When zirconium tantalum tin selenide (ZrTaSnSe6) (Cm) is calculated with r²SCAN+rVV10, the average volume per atom is 25 Å³/atom.
When GeSc2S2Te2 (Pmm2) (at 0.5 GPa) is calculated with r²SCAN+D3(BJ), the average volume per atom is 25 Å³/atom.
We ran DFT-PBEsol on Ruddlesden-Popper strontium orthostannate (I4/mmm) (-2% uniaxial strain along [110]) and found that its average volume per atom is 15 Å³/atom.
When tin platinum sulfide (SnPt4S10) (C2/m) (at 3 GPa) is calculated with rev-vdW-DF2, the average volume per atom is 18 Å³/atom.
Experimentally, MgS (Fm-3m) has a volume of 17.61 Å³/atom (diffraction). When MgS (F-43m) is calculated with AFQMC, the average volume per atom is 23 Å³/atom.
When AlB3N3P (Amm2) is calculated with DFT-r2SCAN, the average volume per atom is 9 Å³/atom.
When gallium hydride (Ga5H9) (I4mm) is calculated with HSE06+D3 (remark: doubtful: two programs disagree under rev-vdW-DF2), the average volume per atom is 17 Å³/atom.
We ran optPBE-vdW on dimanganese nitride (Pbcn) (no spin) and found that its average volume per atom is 9 Å³/atom.
We ran DFT-PBEsol on Cu3Pd3In2SnSb (Pm) (+1.5% biaxial strain in the (001) plane) and found that its average volume per atom is 18 Å³/atom.
We ran TM on LiAu2Al (Fm-3m) and found that its average volume per atom is 15 Å³/atom.
As measured, CuCN2 (Cmcm) has a volume of 10.86 Å³/atom (diffraction). We ran WC on CuCN2 (R-3m) and found that its average volume per atom is 10 Å³/atom.
When lutetium chromium carbide (Lu2Cr2C3) (C2/m) (+1.6% biaxial strain in the (100) plane) is calculated with PET-MAD-S 1.6 (machine-learned potential), the average volume per atom is 13 Å³/atom.